When h-boron nitride (space group P63/mmc) (-2.25% biaxial (0001) strain at constant perpendicular cell length) is calculated with rev-vdW-DF2, the lowest optical phonon at the zone centre (negative if imaginary) is 37.82 cm⁻¹.
We ran PET-MAD-S 1.6 (machine-learned potential) on ZrW3O8 (space group P1) and found that its shear modulus (Hill average) is 112.2 GPa, its Young's modulus (Hill average) is 290.3 GPa, its Poisson's ratio (Hill average) is 0.293, its longitudinal speed of sound in a polycrystal is 6.165 km/s, its transverse speed of sound in a polycrystal is 3.333 km/s and its elastic Debye temperature is 504.8 K.
When ordered GeS0.5Se0.5 (space group R-3m) (pressurized to 1 GPa) is calculated with DFT-HSE06 (remark: doubtful: the step to a band edge, which was taken from another method's bands, may not hold here), the calculated band gap is 0.00 eV. In experiments on GeS0.5Se0.5 (alloy, Pnma) at ambient pressure, the band gap is 1.38 eV (polarised absorption and photoreflectance).
When AgCs2F6Ga (space group Fm-3m) is calculated with DFT-PBEsol, the lattice constant a is 8.752 Å, the density is 5.522 g/cm³ and the mean distance to the nearest neighbour is 2.212 Å.